First-principles data

Task: estimate the SCAN result for rhombohedral lanthanum aluminium oxide (R-3c, no. 167) (under 4 GPa pressure).
Answer: cell volume per atom 10.6 A^3/atom
Experimentally, LaAlO3 (R-3c) at ambient pressure has a volume of 10.85 Å³/atom (diffraction).

Task: estimate the GFN1-xTB (tight binding) result for Al3PAs2 (P3m1, no. 156).
Answer: VRH shear modulus G 31.05 GPa, E_VRH 80.88 GPa, elastic stiffness constant C11 117.8 GPa, elastic stiffness constant C12 47.85 GPa, elastic stiffness constant C13 39.34 GPa and elastic stiffness constant C33 126.0 GPa